HSE06 predicts that the disilicon dinitride oxide(010) surface in Cmc21, orthorhombic (t_film = 8.3 Å) has an electron affinity of 3.00 eV.
LDA gives a two-dimensional (2D) nanosheet of germanium monosulfide an electron affinity of 3.91 eV.
In experiments on GeSe (Pnma), the electron affinity is 4.27 eV (ionisation energy less the band gap). LDA gives a sheet of alpha-GeSe in Pnma (1 layer) an electron affinity of 3.90 eV.
r2SCAN+D4 predicts that a sheet of 4H-CdI2 in P63mc (2 layers) has an electron affinity of 3.83 eV.